{"compound": "orthorhombic FePdB₂", "space_group": "Imma, No. 74", "system": "antiferromagnetic order between adjacent (100) planes", "method": "GGA-PBEsol", "mass density [g cm⁻³]": 8.572, "mean nearest-neighbour distance [Å]": 1.989}
{"compound": "In2Ge2Te7", "space_group": "Fd-3m", "method": "r²SCAN", "mass density [g cm⁻³]": 5.958, "mean nearest-neighbour distance [Å]": 2.870, "lattice parameter a [Å]": 14.14, "d_avg (Te site to first-shell neighbours) [Å]": 2.864}
{"compound": "NdRh3B", "space_group": "Pm-3m", "method": "GGA-PBEsol", "mass density [g cm⁻³]": 10.52, "mean nearest-neighbour distance [Å]": 2.265, "lattice parameter a [Å]": 4.183, "avg. NN distance at the Nd site (12 neighbors) [Å]": 2.958, "expt.": "a = 4.206 Å (cubic perovskite, powder XRD)"}
{"compound": "orthorhombic Sc₃InS₆", "space_group": "Cmc2₁, No. 36", "method": "r²SCAN", "mass density [g cm⁻³]": 3.547, "mean nearest-neighbour distance [Å]": 2.507, "lattice parameter a [Å]": 10.20, "b-axis length [Å]": 12.82, "c lattice constant [Å]": 6.330, "avg. NN distance at the Sc site (7 neighbors) [Å]": 2.690}
{"compound": "caesium silver bismuth chloride double perovskite", "space_group": "Fm3̄m, No. 225", "system": "under biaxial strain of -0.75% in the (001) plane", "method": "HSE", "mass density [g cm⁻³]": 4.119, "mean nearest-neighbour distance [Å]": 2.925, "d_min(Ag–first shell) [Å]": 2.708, "maximum first-shell Ag–neighbour separation r_max [Å]": 2.782, "(001) out-of-plane strain [%]": 0.765}
{"compound": "rhombohedral Y₂PdZnO₆", "space_group": "R3̄, No. 148", "method": "GGA-PBEsol", "mass density [g cm⁻³]": 6.400, "mean nearest-neighbour distance [Å]": 2.038, "lattice parameter a [Å]": 5.563, "c lattice constant [Å]": 12.94, "avg. NN distance at the Y site (3 neighbors) [Å]": 2.208}
{"compound": "monoclinic V₁₀Ru", "space_group": "C2/m, No. 12", "method": "r²SCAN", "mass density [g cm⁻³]": 6.984, "mean nearest-neighbour distance [Å]": 2.530, "lattice parameter a [Å]": 12.22, "b-axis length [Å]": 4.239, "c lattice constant [Å]": 6.446, "angle between the a and c axes of the conventional cell [degrees]": 119.6}
{"compound": "tetragonal CoPd₆Al", "space_group": "P4/mmm, No. 123", "method": "r²SCAN", "remark": "not the ground state", "mass density [g cm⁻³]": 10.45, "mean nearest-neighbour distance [Å]": 2.723, "lattice parameter a [Å]": 3.861, "c lattice constant [Å]": 7.722, "avg. NN distance at the Pd site (12 neighbors) [Å]": 2.730}
{"compound": "Ge3Sn4C5", "space_group": "P3m1", "method": "r²SCAN", "mass density [g cm⁻³]": 6.355, "mean nearest-neighbour distance [Å]": 2.079, "lattice parameter a [Å]": 3.172, "c lattice constant [Å]": 22.57, "d_avg (Sn site to first-shell neighbours) [Å]": 2.538}
{"compound": "cubic Au₃AsSe₄", "space_group": "P4̄3m, No. 215", "method": "r²SCAN", "mass density [g cm⁻³]": 7.937, "mean nearest-neighbour distance [Å]": 2.534, "lattice parameter a [Å]": 5.900, "avg. NN distance at the Au site (4 neighbors) [Å]": 2.569}
{"compound": "Fe5CoMn6", "space_group": "Immm", "method": "r²SCAN", "mass density [g cm⁻³]": 6.881, "mean nearest-neighbour distance [Å]": 2.613, "lattice parameter a [Å]": 3.821, "b-axis length [Å]": 7.336, "c lattice constant [Å]": 11.50, "avg. NN distance at the Mn site (12 neighbors) [Å]": 2.670}
{"compound": "TbMnSb2", "space_group": "P4/nmm", "method": "GGA-PBEsol", "mass density [g cm⁻³]": 8.501, "mean nearest-neighbour distance [Å]": 2.869, "lattice parameter a [Å]": 4.245, "c lattice constant [Å]": 9.917, "avg. NN distance at the Tb site (12 neighbors) [Å]": 3.226}
{"compound": "hexagonal K₂Pd", "space_group": "P6/mmm, No. 191", "method": "r²SCAN", "mass density [g cm⁻³]": 3.511, "mean nearest-neighbour distance [Å]": 3.231, "lattice parameter a [Å]": 5.394, "c lattice constant [Å]": 3.466, "avg. NN distance at the Pd site (14 neighbors) [Å]": 3.550}
{"compound": "monoclinic TaSn₂S₄Se₂", "space_group": "C2/m, No. 12", "method": "r2SCAN+rVV10", "mass density [g cm⁻³]": 5.528, "mean nearest-neighbour distance [Å]": 2.538, "lattice parameter a [Å]": 19.71, "b-axis length [Å]": 3.594, "c lattice constant [Å]": 5.975, "angle between the a and c axes of the conventional cell [degrees]": 90.28}
{"compound": "B2 NiAl", "space_group": "Pm-3m", "method": "r²SCAN", "mass density [g cm⁻³]": 6.071, "mean nearest-neighbour distance [Å]": 2.478, "lattice parameter a [Å]": 2.862, "shortest Ni–X distance (X any atom) [Å]": 2.478, "expt.": "density 5.86 g/cm³, a = 2.881 Å (diffraction)"}
{"compound": "Mn2FeNi2CoAl2", "space_group": "P-4m2", "method": "GGA-PBEsol", "mass density [g cm⁻³]": 7.199, "mean nearest-neighbour distance [Å]": 2.452, "lattice parameter a [Å]": 4.017, "c lattice constant [Å]": 5.662, "avg. NN distance at the Ni site (8 neighbors) [Å]": 2.457}
{"compound": "orthorhombic TiAg₅", "space_group": "Cmmm, No. 65", "method": "r²SCAN", "mass density [g cm⁻³]": 9.368, "mean nearest-neighbour distance [Å]": 2.878, "lattice parameter a [Å]": 4.124, "b-axis length [Å]": 12.57, "c lattice constant [Å]": 4.016, "avg. NN distance at the Ti site (12 neighbors) [Å]": 2.902}
{"compound": "rhombohedral MgNSe₃", "space_group": "R3̄, No. 148", "method": "r2SCAN+D3(BJ)", "mass density [g cm⁻³]": 4.566, "mean nearest-neighbour distance [Å]": 2.033, "lattice parameter a [Å]": 6.002, "c lattice constant [Å]": 19.25, "avg. NN distance at the N site (4 neighbors) [Å]": 2.077}
{"compound": "orthorhombic Cs₂Cu₂HfSe₄", "space_group": "C222, No. 21", "method": "r²SCAN", "mass density [g cm⁻³]": 5.692, "mean nearest-neighbour distance [Å]": 2.775, "lattice parameter a [Å]": 5.954, "b-axis length [Å]": 14.60, "c lattice constant [Å]": 5.957, "avg. NN distance at the Cu site (4 neighbors) [Å]": 2.513}
{"compound": "monoclinic ordered AgAlS₀.₅Te₁.₅", "space_group": "Pc, No. 7", "system": "42% unlike-species pairs, P1 ordering", "method": "HSE", "mass density [g cm⁻³]": 5.021, "mean nearest-neighbour distance [Å]": 2.519, "lattice parameter a [Å]": 7.216, "b-axis length [Å]": 8.820, "c lattice constant [Å]": 7.393, "angle between the a and c axes of the conventional cell [degrees]": 105.8}
{"compound": "tetragonal La₂RuGa₁₀", "space_group": "I4/mmm, No. 139", "method": "r²SCAN", "mass density [g cm⁻³]": 7.063, "mean nearest-neighbour distance [Å]": 2.621, "lattice parameter a [Å]": 4.328, "c lattice constant [Å]": 27.02, "avg. NN distance at the Ru site (8 neighbors) [Å]": 2.538}
{"compound": "triclinic C₁₀H₆Br₂N₄", "space_group": "P1̄, No. 2", "method": "HSE06+D3", "mass density [g cm⁻³]": 2.032, "mean nearest-neighbour distance [Å]": 1.236, "lattice parameter a [Å]": 5.086, "b-axis length [Å]": 9.541, "c lattice constant [Å]": 12.54, "d_avg (Br site to first-shell neighbours) [Å]": 1.870}
{"compound": "Mn4Rh4Ir3RuSi4", "space_group": "P-43m", "method": "GGA-PBEsol", "mass density [g cm⁻³]": 11.37, "mean nearest-neighbour distance [Å]": 2.553, "lattice parameter a [Å]": 5.921, "avg. NN distance at the Ru site (8 neighbors) [Å]": 2.547}
{"compound": "trigonal ordered Mo₀.₅W₀.₅S₁.₇₅Te₀.₂₅", "space_group": "P3m1, No. 156", "method": "r2SCAN+D3(BJ)", "mass density [g cm⁻³]": 6.733, "mean nearest-neighbour distance [Å]": 2.432, "lattice parameter a [Å]": 3.209, "c lattice constant [Å]": 25.20, "d_avg (Mo site to first-shell neighbours) [Å]": 2.404}
{"compound": "tetragonal WFeNi₆", "space_group": "P4/mmm, No. 123", "method": "GGA-PBEsol", "mass density [g cm⁻³]": 11.05, "mean nearest-neighbour distance [Å]": 2.493, "lattice parameter a [Å]": 3.551, "c lattice constant [Å]": 7.056, "avg. NN distance at the W site (12 neighbors) [Å]": 2.515}
{"compound": "cubic Ag₃SeH", "space_group": "Pm3̄m, No. 221", "method": "r²SCAN", "mass density [g cm⁻³]": 8.550, "mean nearest-neighbour distance [Å]": 2.317, "lattice parameter a [Å]": 4.280, "avg. NN distance at the Ag site (2 neighbors) [Å]": 2.140}
{"compound": "Pb3MgS4", "space_group": "P4/mmm", "method": "r²SCAN", "mass density [g cm⁻³]": 6.467, "mean nearest-neighbour distance [Å]": 2.737, "lattice parameter a [Å]": 4.140, "c lattice constant [Å]": 11.60, "avg. NN distance at the Mg site (6 neighbors) [Å]": 2.812}
{"compound": "rhombohedral SiAsH₆F", "space_group": "R3m, No. 160", "method": "HSE06+D3", "mass density [g cm⁻³]": 1.559, "mean nearest-neighbour distance [Å]": 1.519, "lattice parameter a [Å]": 5.202, "c lattice constant [Å]": 17.46, "avg. NN distance at the As site (3 neighbors) [Å]": 1.556}
{"compound": "cubic Mg₆SnO₈", "space_group": "Fm3̄m, No. 225", "system": "under biaxial strain of -1.5% in the (001) plane", "method": "HSE", "mass density [g cm⁻³]": 4.280, "mean nearest-neighbour distance [Å]": 2.068, "d_min(Mg–first shell) [Å]": 2.100, "maximum first-shell Mg–neighbour separation r_max [Å]": 2.159, "(001) out-of-plane strain [%]": 1.216}
{"compound": "triclinic ordered Hf₀.₅Ti₀.₅NbSeTe₃", "space_group": "P1, No. 1", "method": "r2SCAN+D3(BJ)", "mass density [g cm⁻³]": 6.953, "mean nearest-neighbour distance [Å]": 2.687, "lattice parameter a [Å]": 7.428, "b-axis length [Å]": 7.433, "c lattice constant [Å]": 7.614, "avg. NN distance at the Nb site (6 neighbors) [Å]": 2.745}
{"compound": "orthorhombic ordered YSc₀.₅Ga₀.₅N₂", "space_group": "Pmm2, No. 25", "method": "HSE", "mass density [g cm⁻³]": 5.778, "mean nearest-neighbour distance [Å]": 2.243, "lattice parameter a [Å]": 3.257, "b-axis length [Å]": 4.744, "c lattice constant [Å]": 6.482, "avg. NN distance at the Ga site (6 neighbors) [Å]": 2.265}
{"compound": "orthorhombic Cs₂Na₂HfSe₄", "space_group": "C222, No. 21", "method": "r²SCAN", "mass density [g cm⁻³]": 3.977, "mean nearest-neighbour distance [Å]": 2.880, "lattice parameter a [Å]": 6.867, "b-axis length [Å]": 14.42, "c lattice constant [Å]": 6.798, "avg. NN distance at the Na site (4 neighbors) [Å]": 2.861}